## HfZrSnS6, sheet
DFT-PBE results
lattice constant a: 6.382 Å
mean distance to the nearest neighbour: 2.568 Å
height between the outermost atoms: 2.924 Å
shortest distance from Hf to its first shell of neighbours: 2.561 Å
longest distance from Hf to its first shell of neighbours: 2.561 Å

## CrV₂CGe in Cmcm, orthorhombic
DFT-PBE results
lattice constant a: 2.923 Å
lattice constant b: 10.74 Å
lattice constant c: 7.661 Å

## SnGeHf₂O₆, sheet
DFT-r2SCAN results
lattice constant a: 5.325 Å
mean distance to the nearest neighbour: 2.043 Å
height between the outermost atoms: 4.247 Å
shortest distance from Ge to its first shell of neighbours: 1.986 Å
longest distance from Ge to its first shell of neighbours: 1.986 Å

## Sn₂S₃Se in Cm, monoclinic, at 6 gigapascals
r²SCAN+D3(BJ) results
lattice constant a: 22.99 Å
lattice constant b: 3.628 Å
lattice constant c: 6.277 Å
density: 5.441 g/cm³
mean distance to the nearest neighbour: 2.558 Å
shortest distance from Se to its first shell of neighbours: 2.639 Å

## Co₂Ni₂Cu in R3̄m, rhombohedral
DFT-PBEsol results
lattice constant a: 2.453 Å
lattice constant c: 30.43 Å
density: 9.388 g/cm³
mean distance to the nearest neighbour: 2.433 Å

## PdNiSn₂ in Pmc2₁, orthorhombic
DFT-PBEsol results
lattice constant a: 3.844 Å
lattice constant b: 6.217 Å
lattice constant c: 5.923 Å
density: 9.445 g/cm³
mean distance to the nearest neighbour: 2.574 Å
shortest distance from Sn to its first shell of neighbours: 2.547 Å

## Nb₂CN in R3̄m, rhombohedral
DFT-PBE results
lattice constant a: 3.154 Å
lattice constant c: 15.50 Å
density: 7.900 g/cm³
mean distance to the nearest neighbour: 2.206 Å
shortest distance from Nb to its first shell of neighbours: 2.178 Å
longest distance from Nb to its first shell of neighbours: 2.290 Å

## W₃AlC₂ in P6₃/mmc, hexagonal, (0001) in-plane biaxial strain of +2.25%
DFT (LDA) results
lattice constant a: 3.087 Å
lattice constant c: 17.96 Å
density: 13.50 g/cm³
mean distance to the nearest neighbour: 2.221 Å
shortest distance from W to its first shell of neighbours: 2.090 Å
longest distance from W to its first shell of neighbours: 2.181 Å

## La₂PbS₄ in I4̄2d, tetragonal
DFT-PBE results
lattice constant a: 8.831 Å
lattice constant c: 8.778 Å
density: 5.951 g/cm³
mean distance to the nearest neighbour: 2.923 Å
shortest distance from Pb to its first shell of neighbours: 3.003 Å
longest distance from Pb to its first shell of neighbours: 3.180 Å

## Ni₂AgSn in Fm3̄m, cubic
DFT-PBE results
lattice constant a: 6.186 Å
density: 9.650 g/cm³
mean distance to the nearest neighbour: 2.679 Å

## HfZrTi₂S₈ in Cmm2, orthorhombic, (001) in-plane biaxial strain of +2%
DFT-PBE results
lattice constant a: 8.665 Å
lattice constant b: 8.675 Å
lattice constant c: 7.040 Å
density: 3.903 g/cm³
mean distance to the nearest neighbour: 2.396 Å
shortest distance from S to its first shell of neighbours: 2.317 Å

## CoTe in P6₃/mmc, hexagonal, (0001) in-plane biaxial strain of +0.75%
DFT-PBE results
lattice constant a: 3.940 Å
lattice constant c: 5.269 Å
density: 8.745 g/cm³
mean distance to the nearest neighbour: 2.629 Å
shortest distance from Te to its first shell of neighbours: 2.629 Å
longest distance from Te to its first shell of neighbours: 2.629 Å
lab value: unstrained CoTe (B8, P63/mmc): a = 3.88, c = 5.37 Å, density 8.77 g/cm³

## Re₃B in Cmcm, orthorhombic, -2.4% [100] uniaxial strain
DFT-PBE results
lattice constant a: 2.835 Å
lattice constant b: 9.467 Å
lattice constant c: 7.407 Å
density: 19.03 g/cm³
mean distance to the nearest neighbour: 2.226 Å
shortest distance from Re to its first shell of neighbours: 2.213 Å
lab value: Re3B (Cmcm): a = 2.89, b = 9.313, c = 7.258 Å (diffraction, on the paper's own axes); unstrained Re3B (Cmcm): density 19.4 g/cm³

## MgVAsO₆ in Cm, monoclinic
DFT-r2SCAN results
lattice constant a: 9.514 Å
lattice constant b: 3.596 Å
lattice constant c: 6.580 Å
density: 3.735 g/cm³
mean distance to the nearest neighbour: 1.733 Å
β of the conventional cell: 103.6 °

## Cr₂Tl in I4/mmm, tetragonal, +0.5% [001] uniaxial strain
DFT-PBEsol results
lattice constant a: 3.027 Å
lattice constant c: 9.588 Å
density: 11.66 g/cm³
mean distance to the nearest neighbour: 2.535 Å
shortest distance from Tl to its first shell of neighbours: 2.847 Å
longest distance from Tl to its first shell of neighbours: 3.027 Å

## WTi₃Si₄ in Pmm2, orthorhombic
DFT-PBEsol results
lattice constant a: 2.972 Å
lattice constant b: 8.123 Å
lattice constant c: 4.813 Å
density: 6.284 g/cm³
mean distance to the nearest neighbour: 2.610 Å
shortest distance from Si to its first shell of neighbours: 2.593 Å

## C49 TiSi2 in Cmcm
DFT-PBEsol results
lattice constant a: 3.518 Å
lattice constant b: 13.35 Å
lattice constant c: 3.556 Å
density: 4.139 g/cm³
mean distance to the nearest neighbour: 2.486 Å
shortest distance from Si to its first shell of neighbours: 2.393 Å
lab value: density 3.9 g/cm³ (C49); TiSi2 (Cmcm): a = 3.55, b = 13.49, c = 3.55 Å (film, X-ray diffraction, on the paper's own axes)

## GeSiO₄ in Ima2, orthorhombic
DFT-PBE results
lattice constant a: 5.429 Å
lattice constant b: 9.224 Å
lattice constant c: 10.04 Å
density: 2.176 g/cm³
mean distance to the nearest neighbour: 1.660 Å
shortest distance from Ge to its first shell of neighbours: 1.731 Å

## AuInO2 in P63/mmc
DFT-PBEsol results
lattice constant a: 3.313 Å
lattice constant c: 12.34 Å
density: 9.732 g/cm³
mean distance to the nearest neighbour: 2.072 Å

## Ru₂GeSi in P2₁, monoclinic, (001) in-plane biaxial strain of +0.5%
DFT-PBEsol results
lattice constant a: 4.778 Å
lattice constant b: 4.786 Å
lattice constant c: 4.742 Å
density: 9.278 g/cm³
mean distance to the nearest neighbour: 2.413 Å
shortest distance from Ge to its first shell of neighbours: 2.432 Å

## Sc₂AlGaO₆ in Cm, monoclinic, at 4 gigapascals
DFT-PBEsol results
lattice constant a: 11.59 Å
lattice constant b: 3.027 Å
lattice constant c: 6.328 Å
density: 4.413 g/cm³
mean distance to the nearest neighbour: 1.909 Å
shortest distance from Sc to its first shell of neighbours: 1.935 Å

## Ba₃SrNb₂O₉ in P3̄m1, trigonal, (0001) in-plane biaxial strain of -1.5%
DFT-PBE results
lattice constant a: 5.917 Å
lattice constant c: 7.884 Å
density: 5.761 g/cm³
mean distance to the nearest neighbour: 2.178 Å
shortest distance from Sr to its first shell of neighbours: 2.424 Å
longest distance from Sr to its first shell of neighbours: 2.424 Å

## Al₂AsP in P3m1, trigonal
DFT-PBE results
lattice constant a: 3.964 Å
lattice constant c: 6.512 Å
density: 2.996 g/cm³
mean distance to the nearest neighbour: 2.412 Å
shortest distance from As to its first shell of neighbours: 2.451 Å
longest distance from As to its first shell of neighbours: 2.485 Å

## AuPdSn₂ in P3̄1m, trigonal
DFT-PBEsol results
lattice constant a: 7.206 Å
lattice constant c: 5.587 Å
density: 10.72 g/cm³
mean distance to the nearest neighbour: 2.770 Å
shortest distance from Au to its first shell of neighbours: 2.768 Å
longest distance from Au to its first shell of neighbours: 2.794 Å

## Eu₈CoGa₃ in P6₃mc, hexagonal
PBE+U results
lattice constant a: 10.88 Å
lattice constant c: 7.489 Å

## Zr₂HfTiO₈ in P1, triclinic, (100) in-plane biaxial strain of -0.5%
DFT (LDA) results
lattice constant a: 5.018 Å
lattice constant b: 5.063 Å
lattice constant c: 5.156 Å
density: 6.901 g/cm³
mean distance to the nearest neighbour: 2.003 Å
shortest distance from Zr to its first shell of neighbours: 2.031 Å

## RbInSn₂O₆ in I4̄2m, tetragonal, at 4 gigapascals
DFT-PBE results
lattice constant a: 5.659 Å
lattice constant c: 8.167 Å
density: 6.776 g/cm³
mean distance to the nearest neighbour: 2.161 Å
mean distance from the Sn site to its 6 nearest neighbours: 2.092 Å

## ZnHgSSe in Pmm2, orthorhombic, (001) in-plane biaxial strain of +3%
DFT-r2SCAN results
lattice constant a: 4.162 Å
lattice constant b: 4.214 Å
lattice constant c: 5.629 Å
density: 6.341 g/cm³
mean distance to the nearest neighbour: 2.460 Å
shortest distance from Zn to its first shell of neighbours: 2.391 Å

## SrCaZr₂O₆ in I4̄2m, tetragonal
DFT-PBE results
lattice constant a: 5.737 Å
lattice constant c: 8.335 Å
density: 4.917 g/cm³
mean distance to the nearest neighbour: 2.186 Å

## InGaP2 in P3m1, -4.5% biaxial strain in the (0001) plane
DFT-PBEsol results
lattice constant a: 3.808 Å
lattice constant c: 13.49 Å
density: 4.832 g/cm³
mean distance to the nearest neighbour: 2.381 Å
shortest distance from In to its first shell of neighbours: 2.448 Å
longest distance from In to its first shell of neighbours: 2.524 Å

## V₂Cu₅O₆ in P1, triclinic
PBE+U results
lattice constant a: 5.329 Å
lattice constant b: 5.341 Å
lattice constant c: 5.792 Å

## paraelectric LiNbO3 in R-3c, +1.5% biaxial strain in the (0001) plane
DFT-PBE results
lattice constant a: 5.300 Å
lattice constant c: 13.64 Å
density: 4.439 g/cm³
mean distance to the nearest neighbour: 2.009 Å
shortest distance from Li to its first shell of neighbours: 2.042 Å
longest distance from Li to its first shell of neighbours: 2.042 Å
lab value: unstrained LiNbO3 (R-3c): a = 5.138, c = 13.499 Å (diffraction); unstrained LiNbO3 (R3c): density 4.63 g/cm³ (single crystal)